DFT results

Crystal; Space group; Case; Functional; Result; measured
Al5PAs4(11-20) surface; R3m; 6.0 Å film; DFT-PBEsol; electron affinity (EA) 5.17 eV; -
SnPtS4; P2/m; -; PBE+D3(BJ); hole effective mass (harmonic mean over directions) 0.485 m0; -
perovskite KMgF3; -; neutral V(F) defect, 35-atom cell; DFT-PBEsol; "M_tot per cell 1 Bohr magnetons; largest atomic spin magnetic moment 0.040 Bohr magnetons"; -
stishovite (SiO2); P4_2/mnm; (110) surface, 14.7 Å film; HSE06@PBE; computed minimum direct band gap 5.934 eV; bulk SiO2 (P42/mnm): optical gap = 8.75 eV (single crystal, 290 K, optical absorption threshold)
WMo2S6; -; neutral Mo-on-W antisite in a sheet, 36-atom cell; DFT-PBE; IP 5.84 eV; -
lanthanum zinc aluminum arsenide (LaZn2AlAs); P4/nmm; -; DFT-PBE; "lattice parameter a 4.553 angstrom; lattice parameter c 9.971 angstrom"; -
In5PAs4; I-4m2; -; DFT (LDA); computed VBM–CBM gap 0.00 eV; -
yttrium tantalum niobium oxide (Y6TaNbO14); C2/m; -; DFT-PBE; hole effective mass (harmonic mean over directions) 1.759 m0; -
NiCu intermetallic; C2/m; (100) surface, 8.1 Å film; revPBE; "N(E) within ~0.2 eV of EF 1.150 states/eV per atom; spin polarization ratio near the Fermi energy -60.09 %; largest atomic spin magnetic moment 0.356 Bohr magnetons"; -
NbWS4; Cm; sheet, 1 layer; rev-vdW-DF2; "mean nearest-neighbor separation 2.427 angstrom; vertical distance between the top and bottom atoms 3.149 angstrom; lattice parameter a 3.256 angstrom; b 5.651 angstrom"; -
CuTe2Cl; -; nanosheet; DFT-HSE06; IP 5.98 eV; -
BaSrF2Cl2(110) surface; Imma; 8.6 Å film; PBE+D4; computed minimum direct band gap 5.158 eV; -